Simulation summary

We ran GFN1-xTB (tight binding) on Ga3PAs2 [Imm2, #44] (lattice fixed to that of In3PAs2) and found that its lowest ω_opt(Γ) (< 0 if imaginary) is 70.31 cm^-1.
When 1T-SnSe2 [P-3m1] (at 1 GPa) is calculated with LDA, the lowest ω_opt(Γ) (< 0 if imaginary) is 135.3 cm^-1.
When In4P2AsSb [P-4m2, #115] (external pressure of 8 GPa) is calculated with PBE+D4, the lowest ω_opt(Γ) (< 0 if imaginary) is 22.06 cm^-1.
We ran MACE-MPA-0 (machine-learned potential) on Sn2Te3S [R-3m, #166] and found that its lowest ω_opt(Γ) (< 0 if imaginary) is 31.08 cm^-1.
We ran PBE on InScNAs [P3m1, #156] and found that its lowest ω_opt(Γ) (< 0 if imaginary) is 83.03 cm^-1.
We ran LDA on Sn3SSe2 [Immm, #71] and found that its lowest ω_opt(Γ) (< 0 if imaginary) is -58.10 cm^-1.
We ran rigid-ion Morse (force field) on barium strontium zirconium oxide (Ba2SrZr3O9) [P4/mmm, #123] and found that its lowest ω_opt(Γ) (< 0 if imaginary) is 69.80 cm^-1.
When HfMoN2 [P-3m1] is calculated with PET-OMat-S (machine-learned potential), the lowest ω_opt(Γ) (< 0 if imaginary) is 134.9 cm^-1.
When Sn3SiO8 [R-3] (+1.6% biaxial strain in the (0001) plane) is calculated with PBEsol, the lowest ω_opt(Γ) (< 0 if imaginary) is 93.65 cm^-1.
We ran MACE-MPA-0 (machine-learned potential) on NbRuCN [P3m1, #156] and found that its lowest ω_opt(Γ) (< 0 if imaginary) is 51.56 cm^-1.
We ran PBEsol on vacancy-ordered double perovskite Cs2PtCl6 [Fm-3m] (+1% uniaxial strain along [111]) and found that its lowest ω_opt(Γ) (< 0 if imaginary) is 47.70 cm^-1, its average ε∞ is 3.225 and its directionally averaged long-wavelength refractive index is 1.796. As measured, unstrained Cs2PtCl6 (cubic I1_1, Fm-3m) has a refractive index of 1.757 (at 589 nm).
When hafnium zirconium selenide (HfZrSe4) [I-4m2, #119] (-1.5% [001] uniaxial strain) is calculated with PBE, the lowest ω_opt(Γ) (< 0 if imaginary) is -27.98 cm^-1.
When a two-dimensional structure of zirconium tin sulfide (ZrSnS4) (in-plane uniaxial ε = +3%, ⊥ shortest lattice translation) is calculated with PBE, the lowest ω_opt(Γ) (< 0 if imaginary) is 14.95 cm^-1.
We ran MACE-MPA-0 (machine-learned potential) on tin beryllium selenide (SnBeSe2) [R-3m, #166] and found that its lowest ω_opt(Γ) (< 0 if imaginary) is -99.61 cm^-1.
When α-germanium telluride [R3m, #160] ((0001)-plane biaxial strain: +0.8%) is calculated with PBEsol, the lowest ω_opt(Γ) (< 0 if imaginary) is 68.00 cm^-1.
When 4H-SiC [P63mc] (-1% biaxial strain in the (0001) plane) is calculated with PBEsol, the lowest ω_opt(Γ) (< 0 if imaginary) is 188.3 cm^-1 and the average ε∞ is 7.173. As measured, unstrained SiC (4-layer polytype, P63mc) has an electronic permittivity of 6.56 (in the basal plane, long-wavelength limit of Cauchy fit to measured indices).
When hafnium tantalum oxide (Hf2Ta3O10) [C2/m, #12] is calculated with MACE-MPA-0 (machine-learned potential), the lowest ω_opt(Γ) (< 0 if imaginary) is 65.16 cm^-1.
When Cd2SeTe [R3m, #160] ((0001)-plane biaxial strain: +1%) is calculated with r2SCAN+rVV10, the lowest ω_opt(Γ) (< 0 if imaginary) is 29.15 cm^-1.
We ran PET-OMat-S (machine-learned potential) on ilmenite zinc metastannate ((0001)-plane biaxial strain: +1%) and found that its lowest ω_opt(Γ) (< 0 if imaginary) is 108.4 cm^-1.
We ran Stillinger-Weber (force field) on Hg3Se2Te [P3m1] and found that its lowest ω_opt(Γ) (< 0 if imaginary) is 20.11 cm^-1.
When In2AlAsSb2 [P3m1, #156] (external pressure of 6 GPa) is calculated with PBEsol, the lowest ω_opt(Γ) (< 0 if imaginary) is 16.28 cm^-1.
We ran PET-OMat-S (machine-learned potential) on cadmium aluminum oxide (Cd2AlO4) [Fd-3m, #227] and found that its lowest ω_opt(Γ) (< 0 if imaginary) is 65.38 cm^-1.
We ran PET-OMAD-S (machine-learned potential) on GaAl intermetallic [R-3m, #166] ((0001)-plane biaxial strain: -3%) and found that its lowest ω_opt(Γ) (< 0 if imaginary) is 80.52 cm^-1.
We ran vdW-DF2 on NbWS4 [P-6m2] (+4.5% biaxial strain in the (0001) plane) and found that its lowest ω_opt(Γ) (< 0 if imaginary) is 16.67 cm^-1.